| Compound | Symmetry | System | Theory | Remark | Ionization energy [eV] | experiment |
|---|---|---|---|---|---|---|
| alpha-Ga2O3 (0001) surface | - | 9.0 Å film | DFT-PBEsol | - | 6.94 | - |
| HfZrS4 | #12 | atomically thin sheet, 2 layers | DFT-PBE | - | 6.35 | - |
| Ta2O5 (010) surface | #59 | 13.1 Å film | revTPSS | - | 5.61 | - |
| Bi4Te3S3 | - | sheet | PBE0@PBE | - | 6.20 | - |
| NaTaN2 (11-20) surface | #166 | 6.2 Å film | DFT-r2SCAN | - | 4.03 | - |
| GeSi2N4 (010) surface | #11 | 4.4 Å film | PBE0@PBE | - | 7.15 | - |
| BiSb | R3m | (11-20) surface, 8.9 Å film | HSEsol | - | 4.60 | - |
| InAlPAs | R3m | (11-20) surface, 4.0 Å film | DFT (LDA) | - | 5.73 | - |
| CeO2 (001) surface | #141 | 5.9 Å film | DFT-PBE | - | 4.84 | CeO2 (Fm-3m): ionisation energy = 7.6 eV (film, (100) face, photoelectron spectroscopy) |
| Sc2O3 (0001) surface | #167 | 9.6 Å film | DFT-PBEsol | - | 8.06 | - |
| SnPtS2Se2 | P2/m | sheet, 2 layers | rev-vdW-DF2 | - | 5.98 | - |
| ZrPtS2Se2 | - | atomically thin sheet | HSEsol | doubtful | 6.25 | - |
| InGa5Se3S3 | - | atomically thin sheet | RPBE | doubtful | 5.81 | - |
| Nb2AsP (010) surface | #7 | 14.3 Å film | r2SCAN+D3(BJ)-ATM | - | 4.09 | - |
| GaB2N2As (010) surface | #8 | 6.0 Å film | PBE+D3(BJ) | doubtful: the cells may differ in a second way, such as a distortion that only some of them made, so their differences needn't come from the stated change | 5.23 | - |
| TlSbPBr (11-20) surface | #160 | 7.9 Å film | DFT-PBEsol | - | 4.24 | - |
| ZnGeBr6 | #146 | atomically thin sheet, 2 layers | DFT (LDA) | - | 7.09 | - |
| BiSbSTe2 | - | atomically thin sheet | SCAN | - | 5.30 | - |
| PbSb2O6-type SrSb2O6 (11-20) surface | - | 10.7 Å film | DFT-PBE | - | 7.11 | - |
| Al2PAs | R3m | (11-20) surface, 11.8 Å film | DFT (LDA) | - | 5.50 | - |
| Si3Ge2Sn (100) surface | #44 | 6.1 Å film, hydrogen-capped | DFT-PBE | - | 4.62 | - |
| wurtzite CdSe (11-20) surface | - | 6.5 Å film | HSE06@PBE | - | 6.38 | CdSe (wurtzite, P63mc): ionisation energy = 6.62 eV (photothreshold) |
| In4TeSe2S | - | atomically thin sheet | PBE0@PBE | doubtful | 6.69 | - |
| zinc-blende BP | F-43m | (110) surface, 11.2 Å film | r2SCAN+D3(BJ) | - | 5.74 | - |